DFT results

Formula; Symmetry; System; experimental value; Method; Remark; Result
Au8AgIn2; Immm; (001) surface, 17.7 Å film; -; DFT-HSE06; -; work function 4.50 eV
La₈P₃Se₅; #166; neutral Se vacancy (VSe) (site 2 of 3), supercell of 32 atoms; -; DFT-r2SCAN; -; "mean outward shift of the defect site's first shell of neighbours -0.017 Å; largest shift of a host atom 0.047 Å"
RhNiSi₂; #99; -; -; DFT (LDA); -; density of states within about 0.4 eV of the Fermi level 0.383 states/eV per atom
Ca2GaGeAs; P21/m; -; -; DFT-r2SCAN; -; shortest distance between two atoms 2.371 Å
In5GaP4As2; P-4m2; Ge substituting for P (next to 4 In), 1 in 8; -; DFT-PBEsol; -; substitution energy 1.27 eV
Mn₃FeB₄; #7; -; -; DFT-PBEsol; -; "density of states within about 0.4 eV of the Fermi level 0.655 states/eV per atom; spin polarisation near the Fermi level 11.07 %; largest spin moment on one atom 1.770 μB; energy of mixing from MnB and FeB in the I41/amd structure -3.921 meV/atom"
(100)-oriented BaAg₂Sn₂ surface; #139; film thickness 4.8 Å; -; DFT-HSE06; -; density of states within about 0.2 eV of the Fermi level 0.749 states/eV per atom
zirconium germanate; #141; -; ZrGeO4 (I41/a): volume = 10.41 Å³/atom (diffraction); rigid-ion Morse (force field); -; volume 11.8 Å³ per atom
Pb₄CdTe₅; #12; -; -; vdW-DF; -; computed band gap 0.60 eV
monocalcium aluminate; #11; H-for-O substitution (HO) (site 3 of 4), on 1 of 16 sublattice sites; -; DFT-HSE06; -; "lattice constant a 5.555 Å; lattice constant b 3.764 Å; lattice constant c 7.156 Å; mean distance from the doped site to its 2 nearest neighbours 1.885 Å; change in volume per atom 1.439 %"
In₅Al₂N₂P₅; #44; -; -; DFT-r2SCAN; -; computed gap between filled and empty levels 0.186 eV
W₃SeS₅; #8; -; -; r2SCAN+D3(BJ); -; "mean distance from S to its 3 nearest neighbours 2.405 Å; mean distance from Se to its 3 nearest neighbours 2.529 Å"
(010)-oriented Y₆Bi₅Te surface; #12; film thickness 6.6 Å; -; DFT (LDA); -; work function 3.69 eV
Bi₃SbGe₂O₁₀; #1; -; -; DFT-HSE06; -; computed band gap 3.56 eV
BaV₃O₈; #11; -; -; DFT-HSE06; doubtful; computed widest gap near the Fermi level 2.984 eV
AuTlSb; #33; neutral Au vacancy (VAu) (site 2 of 2), 24-atom supercell, elemental reference states; -; DFT-HSE06; doubtful: it includes the strain energy of another functional's geometry; formation energy 0.73 eV
MoAlCu4; C2; -; -; DFT-HSE06; -; net magnetic moment 0.17 μB per atom
Ir₃B₂; #43; -; -; BEEF-vdW; -; density of states within about 0.2 eV of the Fermi level 0.575 states/eV per atom
Cu₂SnCl₆; #148; ultrathin sheet, number of layers: 1; -; HSE06+BSE; -; "binding energy of the lowest direct exciton 1.231 eV; energy of the lowest bright exciton 1.375 eV"
half-Heusler YbPtSb; -; -; -; HISS; -; density of states within about 0.4 eV of the Fermi level 0.794 states/eV per atom
fergusonite yttrium niobate; #15; Cd-for-Y substitution (CdY), on 1 of 4 sublattice sites; -; DFT-PBEsol; -; substitution energy 9.03 eV
Ta₃ReS₆Se₂; #8; Sb-for-Se substitution (SbSe), on 1 of 4 sublattice sites; -; rVV10; -; substitution energy 1.78 eV
MoPt₆Ni₅; #65; neutral Pt on the Ni site (PtNi) (site 3 of 3), 36-atom supercell, elemental reference states; -; PET-OMat-S (machine-learned potential); -; formation energy 0.14 eV
RuGaF6; R-3; -; -; B3LYP; -; "computed gap between filled and empty levels 2.865 eV; largest spin moment on one atom 0.740 μB"
SrIn₂SnO₆; #146; Ba-for-Sr substitution (BaSr), on 1 of 4 sublattice sites; -; DFT-r2SCAN; -; "lattice constant a 5.638 Å; lattice constant c 14.94 Å; mean distance from the doped site to its 6 nearest neighbours 2.671 Å; change in volume per atom 0.960 %"
(110)-oriented B2 ScPt surface; -; film thickness 11.5 Å; bulk ScPt (CsCl type, Pm-3m): band gap = 0 eV (a metal, no gap); DFT-HSE06; -; computed band gap 0.00 eV
LuAu₃; -; slab cut parallel to the (100) plane, thickness ≈ 7 Å, Cu substituted for the outermost Au; -; DFT-HSE06; -; density of states within about 0.2 eV of the Fermi level 0.360 states/eV per atom
Pd₂MgAl; #123; -; -; AM05; -; density of states within about 0.4 eV of the Fermi level 0.371 states/eV per atom
Hf₅TiRh₄; #123; -; -; DFT-PBEsol; -; formation energy -0.68 eV per atom
GeSb₂SeTe₃; #6; I-for-Se substitution (ISe) (3-fold site), on 1 of 4 sublattice sites; -; DFT (LDA); doubtful: it includes the strain energy of another functional's geometry; substitution energy -0.19 eV
CrIrGa2; Fm-3m; (110) surface, 10.7 Å film; -; MS-B86bl; -; net magnetic moment 0.84 μB per atom
CsScS2; P63/mmc; (11-20) surface, 3.8 Å film; -; DFT-HSE06; -; "mean distance to the nearest neighbour 2.727 Å; distance between the film's outermost nuclei 2.980 Å; shortest distance between two atoms 2.454 Å"